Simulation summary

When La₃Sc₂InN₆ [P3m1, #156] is calculated with PET-OMat-S+D3(BJ) (machine-learned potential), the volume is 15 Å³ per atom.

When Ba₂TiSnO₆ [Fm3̄m, #225] is calculated with HSE06, the calculated band gap is 4.1 eV.

When SrRuO₃ [Pnma, #62] is calculated with PBEsol, the lattice constant a is 5.499 Å, the lattice constant b is 7.797 Å, the lattice constant c is 5.533 Å, the density is 6.627 g/cm³, the mean distance to the nearest neighbour is 2.074 Å and the shortest distance from Ru to another atom is 1.980 Å. In experiments on it, a = 5.537, b = 7.852, c = 5.573 Å (300 K, neutron powder diffraction, on the paper's own axes) and the density is 6.484 g/cm³ (orthorhombic).

We ran PBEsol on RuCoSn₂ [P6/mmm, #191] (same cell size and shape as FeCoSn₂) and found that its magnetic moment is 0.2 μB per atom.

We ran PBEsol on Ge₅SiN₈ [I4̄, #82] (under biaxial strain of +1% in the (001) plane) and found that its lattice constant a is 6.867 Å, its lattice constant c is 6.663 Å, its density is 5.319 g/cm³, its mean distance to the nearest neighbour is 1.818 Å, its shortest distance from Si to its first shell of neighbours is 1.764 Å and its longest distance from Si to its first shell of neighbours is 1.764 Å.

When GaAlN₂ [Pmc2₁, #26] is calculated with HSE06, the calculated band gap is 4.3 eV.

We ran r2SCAN on In₂AlAs₃ [I4̄m2, #119] (uniaxial [110] strain of -3%, laterally clamped) and found that its energy relative to the unstrained cell is 7.154 meV/atom and its uniaxial stress, positive in tension is -2.894 GPa.

We ran SevenNet-0 (machine-learned potential) on Sn₂Si₃ [Cm, #8] (under biaxial strain of +2% in the (001) plane, other dimensions fixed) and found that its energy relative to the unstrained cell is 7.708 meV/atom and its mean in-plane stress, positive in tension is 2.286 GPa.

When Ga₄Sn₃Pb [I4̄2m, #121] is calculated with r2SCAN, the formation energy is 0.2 eV per atom.

We ran r2SCAN on CrAl₃ [Pm3̄m, #221] (same cell size and shape as CrIr₃) and found that its density of states within about 0.2 eV of the Fermi level is 0.272 states/eV per atom, its mean Fermi velocity is 7.025 10⁵ m/s, its spin polarisation near the Fermi level is -2.05 % and its largest spin moment on one atom is 2.878 μB.

When Sr₂PbZrO₆ [Fm3̄m, #225] (at 7.5 GPa) is calculated with r2SCAN, the hole mass (harmonic mean over directions) is 0.660 m_e.

We ran HSE06@PBE on Ga₂SeS [P3m1, #156] (under biaxial strain of -4.5% in the (0001) plane) and found that its calculated band gap is 2.2 eV.

We ran LDA+U on NiPS₃ [C2/m, #12] (under biaxial strain of +1% in the (001) plane) and found that its magnetic moment is 0.0 μB per atom.

When InPb [Pm3̄m, #221] is calculated with PBEsol, the volume is 28 Å³ per atom.

We ran PBE0@PBE on ZnSiN2 [R3m] (-1.6% biaxial strain in the (0001) plane) and found that its calculated smallest direct gap is 2.836 eV.

We ran PBE on Al₃Ta₃N₈ [P6̄, #174] (at 15 GPa) and found that its calculated smallest direct gap is 1.411 eV.